| Compound | Symmetry | Case | expt. | Functional | Remark | Result |
|---|---|---|---|---|---|---|
| AuH | P6_3mc | - | - | PBEsol | - | N(E) within ~0.2 eV of EF 0.116 states/eV per atom |
| AuGaAlP3 | P3m1 | - | - | PBEsol | - | N(E) within ~0.2 eV of EF 0.324 states/eV per atom |
| LiIr | P-6m2 | - | - | PBEsol | - | N(E) within ~0.2 eV of EF 0.623 states/eV per atom; unscreened plasma energy averaged over polarisation directions 6.968 eV; intraband plasma energy for polarisation parallel to the basal plane 8.526 eV; c-axis Drude plasma frequency 0.504 eV; mean ρ0 × λ over crystal directions 8.014 10⁻¹⁶ Ω m²; product of resistivity and electron mean free path in the ab plane 5.359 10⁻¹⁶ Ω m² |
| fluorite-type erbium dihydride | - | - | ordered moment = 2.75 μB (powder, for Er, 166Er Mössbauer hyperfine field) | PBEsol | doubtful: the run may have ended in a false, metastable or unconverged electronic or spin state | N(E) within ~0.2 eV of EF 5.312 states/eV per atom; mean Fermi speed 0.348 10⁵ m/s; spin polarization near EF -95.65 %; max. atomic spin moment ms 2.466 Bohr magnetons |
| WMoN2 | P-3m1 | +1.5% uniaxial strain along [1-100] | - | PBE | - | N(E) within ~0.2 eV of EF 0.435 states/eV per atom; mean Fermi speed 7.333 10⁵ m/s |
| ordered Ta0.5Nb0.5O2 | Cmmm | - | - | PBE | - | N(E) within ~0.2 eV of EF 0.483 states/eV per atom |
| Nb3RuCN2 | I4mm | - | - | PBE | - | N(E) within ~0.2 eV of EF 0.597 states/eV per atom |
| NbFeB | P-62m | - | - | PBEsol | - | N(E) within ~0.2 eV of EF 0.684 states/eV per atom; spin polarization near EF -0.58 % |
| Mn3RhN | Pm-3m | at p = 6 GPa | - | PBE | - | N(E) within ~0.2 eV of EF 1.337 states/eV per atom |
| PdSnSb2 | R3m | strained +1.5% in shear between [11-20] and [1-100] | - | LAK | - | N(E) within ~0.2 eV of EF 0.367 states/eV per atom; mean Fermi speed 7.500 10⁵ m/s |
| ordered Hf0.5Ti0.5N | P4/mmm | - | - | r2SCAN | - | N(E) within ~0.2 eV of EF 0.400 states/eV per atom; mean Fermi speed 7.549 10⁵ m/s |
| ZrWN2 | P-6m2 | at p = 7.5 GPa | - | WC | - | N(E) within ~0.2 eV of EF 0.246 states/eV per atom |
| SnCdSTe | R3m | same cell size and shape as PbCdSTe | - | revPBE+U | doubtful | N(E) within ~0.2 eV of EF 0.053 states/eV per atom |
| CGSe | P4/mmm | ε = +3% along [001], all other strain components zero | - | PBE | - | N(E) within ~0.2 eV of EF 0.425 states/eV per atom; mean Fermi speed 7.220 10⁵ m/s |
| CsBiO3 | Pm-3m | -2.4% [001] uniaxial strain | - | revPBE+D3(BJ) | doubtful | N(E) within ~0.2 eV of EF 0.559 states/eV per atom |
| mercuric phosphide | Pn-3m | - | - | PBEsol | - | N(E) within ~0.2 eV of EF 0.355 states/eV per atom |